compound & symmetry & method & remark & result & experiment \\
\hline
orthorhombic InPO$_4$(010)/tetragonal MgF$_2$(101) junction & - & r2SCAN+rVV10 with HSE06 band edges & - & valence-band edge of InPO$_4$ above that of MgF$_2$ 1.60 eV; conduction-band edge of InPO$_4$ above that of MgF$_2$ -3.50 eV & - \\
monoclinic Cu$_2$SiS$_3$(010)/cubic LiI(110) junction & - & r2SCAN+rVV10 with HSE06 band edges & - & valence-band edge of Cu$_2$SiS$_3$ above that of LiI 1.35 eV; conduction-band edge of Cu$_2$SiS$_3$ above that of LiI -1.11 eV & - \\
Ge/Ge$_{1-x}$Sn$_x$ (x = 0.125) (substrate: Si$_{0.03125}$Ge$_{0.84375}$Sn$_{0.125}$(001)) & - & HSE06 with spin–orbit coupling & - & conduction-band edge of Ge$_{0.875}$Sn$_{0.125}$ above that of Ge -0.117 eV; valence-band edge of Ge above that of Ge$_{0.875}$Sn$_{0.125}$ -0.0335 eV; calculated band gap of Ge 0.427 eV; calculated band gap of Ge$_{0.875}$Sn$_{0.125}$ 0.277 eV & - \\
monolayer HfSe2 on NbC(100) & - & r2SCAN+rVV10 & - & unrelaxed work of separation W$_{sep}$ 0.838 J/m^2; height of the monolayer above the substrate surface 2.88 angstrom; WF of the contact 3.73 eV; vacuum-level shift ΔE$_{vac}$ upon sheet adsorption 1.10 eV & - \\
rhombohedral YI$_3$(0001)/trigonal CaMg$_2$Bi$_2$(0001) junction & - & r2SCAN+rVV10 with HSE06 band edges & - & valence-band edge of YI$_3$ above that of CaMg$_2$Bi$_2$ -3.43 eV; conduction-band edge of YI$_3$ above that of CaMg$_2$Bi$_2$ -0.619 eV & - \\
hexagonal Lu(10$\bar{1}$1)/cubic Rb$_2$O(100) junction, fit 4 & - & r2SCAN+rVV10 & this method failed a lab check: work of separation & work of separation W$_{sep}$ 0.317 J/m^2 & - \\
tetragonal AlInP$_2$(100) [zincblende (110)] contacted by tetragonal V$_5$Si$_3$(110) & - & r2SCAN+rVV10 with HSE06 band edges & this method failed a lab check: a barrier's change between two metals on one substrate & Schottky barrier height for electrons 0.769 eV; Schottky barrier height for holes 1.42 eV & - \\
Sc$_4$BiTe$_3$ & I4/mmm, tetragonal & r2SCAN+rVV10 & - & bulk modulus K 69 GPa & - \\
orthorhombic MoO$_3$(100)/orthorhombic Sb$_2$S$_3$(100) junction & - & r2SCAN+rVV10 with HSE06 band edges & - & valence-band edge of MoO$_3$ above that of Sb$_2$S$_3$ -2.62 eV; conduction-band edge of MoO$_3$ above that of Sb$_2$S$_3$ -1.20 eV & - \\
Fm-3m TiC(100) on Fm-3m YN(100) & - & r2SCAN+rVV10 with HSE06 band edges & this method failed a lab check: a barrier's change between two metals on one substrate & Schottky barrier height for electrons 0.531 eV; Schottky barrier height for holes 0.534 eV & - \\
In$_x$Al$_{1-x}$N (x = 0.0625)/AlN (substrate: In$_{0.0625}$Al$_{0.9375}$N(0001)) & - & HSE06 with spin–orbit coupling & this method failed a lab check: barrier for holes & valence-band edge of In$_{0.0625}$Al$_{0.9375}$N above that of AlN 0.0444 eV & - \\
V$_3$Si on Ge(111) & - & r2SCAN with HSE06 band edges & - & Schottky barrier height for electrons 0.573 eV; Schottky barrier height for holes 0.0793 eV & - \\
tetragonal CaO$_2$(001)/cubic CuCl(100) junction & - & r2SCAN+rVV10 & - & work of separation W$_{sep}$ 0.388 J/m^2; shortest nearest-neighbour distance across the interface 1.97 angstrom; interface dipole Δ -1.28 eV & - \\
Pd$_2$PrSi$_2$ & I4/mmm, tetragonal & DFT-r2SCAN & - & formation enthalpy -1.0 eV atom⁻¹ & - \\
Fm-3m MgO(100) on P21/m HfSe3(001) & - & r2SCAN+rVV10 & - & work of separation W$_{sep}$ 0.339 J/m^2; shortest nearest-neighbour distance across the interface 3.20 angstrom; interface dipole Δ -0.0697 eV & - \\
cubic Al(110)/cubic LiAlSi(110) junction & - & r2SCAN+rVV10 & this method failed a lab check: work of separation & work of separation W$_{sep}$ 1.24 J/m^2 & - \\
tetragonal CaHBr(001)/cubic CdO(100) junction & - & r2SCAN+rVV10 & - & work of separation W$_{sep}$ 0.342 J/m^2; shortest nearest-neighbour distance across the interface 3.24 angstrom; interface dipole Δ -0.284 eV & - \\
monoclinic Ga$_4$GeO$_8$(001)/hexagonal MoTe$_2$(0001) junction & - & r2SCAN+rVV10 with HSE06 band edges & - & valence-band edge of Ga$_4$GeO$_8$ above that of MoTe$_2$ -3.45 eV; conduction-band edge of Ga$_4$GeO$_8$ above that of MoTe$_2$ -0.414 eV & - \\
Mo$_x$W$_{1-x}$Se$_2$ (x = 0.75)/GeSe bilayer & - & r2SCAN+rVV10 with HSE06 band edges & this method failed a lab check: barrier for holes & valence-band edge of GeSe above that of Mo$_{0.75}$W$_{0.25}$Se$_2$ 0.515 eV & - \\
VAcO$_3$ & Pm$\bar{3}$m, cubic & DFT-r2SCAN & - & largest local moment 1.37 μ_B; saturation magnetisation μ_0M_s 0.00 T; absolute value of the spin polarization at E$_F$ 0.00 %; E(lowest non-FM order) − E(FM) -85 meV per magnetic atom & - \\
P63/mmc WSe2(0001) on R-3c Ga2O3(0001) & - & r2SCAN+rVV10 & - & work of separation W$_{sep}$ 0.455 J/m^2; shortest nearest-neighbour distance across the interface 2.90 angstrom; interface dipole Δ -0.740 eV & - \\
P21/m ZrTe3(001) on Im-3m W(110) & - & r2SCAN+rVV10 & - & work of separation W$_{sep}$ 1.77 J/m^2; shortest nearest-neighbour distance across the interface 2.77 angstrom; ΔΦ (ZrTe$_3$ relative to W) 0.0117 eV & - \\
La2(CN2)3 & C2/c & DFT-r2SCAN & - & volume 14 Å^3/atom & - \\
tetragonal Ga$_2$AsP(112) [zincblende (110)]/cubic Cu$_3$TaS$_4$(110) junction & - & r2SCAN+rVV10 & - & work of separation W$_{sep}$ 0.764 J/m^2; shortest nearest-neighbour distance across the interface 2.21 angstrom; interface dipole Δ -1.46 eV & - \\
a-SiO$_2$ covered by BiCd & - & DFT-r2SCAN & a learned potential made the glass & effective work function 4.04 eV; work function Φ of the detached electrode 4.13 eV; unrelaxed work of separation 0.045 J/m^2 & - \\
tetragonal InTlTe$_2$ & I4/mcm, tetragonal & DFT-r2SCAN & - & bulk modulus K 23 GPa & bulk modulus 19.4 GPa (tetragonal TlSe-type (B37), powder, high-pressure synchrotron XRD) \\
cubic RuAl(110)/hexagonal WC(10$\bar{1}$0) junction & - & r2SCAN+rVV10 & - & work of separation W$_{sep}$ 5.23 J/m^2; shortest nearest-neighbour distance across the interface 1.93 angstrom; ΔΦ (RuAl relative to WC) -0.691 eV & - \\
Ni(001)/SnO$_2$(100) (rutile structure) & - & r2SCAN+rVV10 & this method failed a lab check: a work of adhesion's change between two substrates & work of separation W$_{sep}$ 2.13 J/m^2; metal–substrate work of adhesion W$_a$ (not exceeding 2σ_metal) 2.13 J/m^2; Young contact angle θ$_Y$ 106 ° & - \\
P21/m HfS3(001) on Fm-3m HoN(100) & - & r2SCAN+rVV10 with HSE06 band edges & 4f levels left out & valence-band edge of HfS$_3$ above that of HoN -1.43 eV; conduction-band edge of HfS$_3$ above that of HoN -0.326 eV & - \\
cubic Au(100)/tetragonal AgAuF$_4$(101) junction & - & r2SCAN+rVV10 & this method failed a lab check: work of separation & work of separation W$_{sep}$ 1.17 J/m^2 & - \\
GaNb$_2$C MAX phase & - & DFT-r2SCAN & - & volume 14 Å^3/atom & - \\
La$_3$Sb$_5$O$_{12}$ & I$\bar{4}$3m, cubic & DFT-r2SCAN & - & calculated density 5.77 g cm⁻³; signed distance to the hull of all other phases (positive above) -44 meV per atom; cohesive energy 5.30 eV atom⁻¹ & - \\